Calculated properties

Within N12, VCu [Pmma] is found to have a near-Fermi-level density of states (DOS, window half-width ≈ 0.4 eV) of 0.926 states/eV per atom.
The (11-20) surface of ScCo2ZnGe2 [P-3m1] (5.9 Å film) was studied in HSE06 hybrid DFT, where its near-Fermi-level density of states (DOS, window half-width ≈ 0.2 eV) equals 0.523 states/eV per atom.
Ga substituting for Mo in Ba2NbMoO6 [Fm-3m] (1 in 4) was studied in r2SCAN meta-GGA, where its lattice parameter a equals 8.170 angstrom, its average distance from the dopant site to its 6 nearest neighbors equals 2.050 angstrom and its change in cell volume per atom equals -1.333 %.
Within SevenNet-l3i5 (machine-learned potential), FeSO₄ [Pmn2₁, orthorhombic] (remark: not the ground state) is found to have a volume per atom of 11.7 Å³ per atom. Experiment gives FeSO4 (Pnma) a volume of 11.81 Å³/atom (293 K, diffraction).
Within r2SCAN meta-GGA, Hf6CuZn5 [Immm] is found to have a lattice parameter a of 4.628 angstrom, a b-axis lattice constant of 6.535 angstrom, a lattice parameter c of 13.88 angstrom, a density ρ of 11.56 g cm⁻³, an average nearest-neighbour interatomic distance of 2.820 angstrom and a shortest interatomic distance of 2.810 angstrom.
Pb incorporated on the Ga sublattice (PbGa) (site 2 of 2) in Rh₄CuZnGa₂ [P4/mmm, tetragonal] (1 in 8) was studied in PET-OMAD-S (machine-learned potential), where its substitutional energy equals 1.83 eV.
Within r2SCAN meta-GGA, Al incorporated on the Si sublattice (AlSi) in beta-ZrSi [Cmcm, orthorhombic] (1 in 12) is found to have a near-Fermi-level density of states (DOS, window half-width ≈ 0.4 eV) of 0.302 states/eV per atom.
Within optB88-vdW, the (110) surface of IrRhZnAl [F-43m, cubic] (6.3 Å film) is found to have a specific surface energy of 2.08 J m⁻².
Within r2SCAN+D3(BJ), a freestanding sheet of Sn₃S₂Se₄ [C2/m, monoclinic] (2 layers) is found to have a CBM depth below vacuum of 5.23 eV.
InAlBi₂ [I-42d, tetragonal] was studied in DFT (PBEsol), where its formation enthalpy equals 0.08 eV/atom.
Within r2SCAN meta-GGA, the (10-11) surface of RuPt2Al4 [R-3m] (10.8 Å film) is found to have a specific surface energy of 1.92 J m⁻².
The (100) surface of MgMnSi [P4/nmm, tetragonal] (9.5 Å film) was studied in PBEsol+DMFT, where its calculated band gap equals 0.00 eV.
The (11-20) surface of Hf₃ZrN₃ [R3m, rhombohedral] (4.8 Å film) was studied in r2SCAN meta-GGA, where its average nearest-neighbour interatomic distance equals 2.097 angstrom, its slab thickness d between the centres of the outermost atoms equals 3.203 angstrom and its shortest interatomic distance equals 1.994 angstrom.
CaMg₂Ir [Cmcm, orthorhombic] was studied in r2SCAN meta-GGA, where its lattice parameter a equals 4.242 angstrom, its b-axis lattice constant equals 10.35 angstrom, its lattice parameter c equals 8.025 angstrom, its density ρ equals 5.296 g cm⁻³, its average nearest-neighbour interatomic distance equals 2.782 angstrom and its shortest interatomic distance equals 2.708 angstrom.
Within TM, SnS [Amm2, orthorhombic] is found to have a near-Fermi-level density of states (DOS, window half-width ≈ 0.4 eV) of 0.063 states/eV per atom.
Within DFT (PBEsol), La₃AlGa₃ [Imm2, orthorhombic] is found to have a volume per atom of 25.5 Å³ per atom.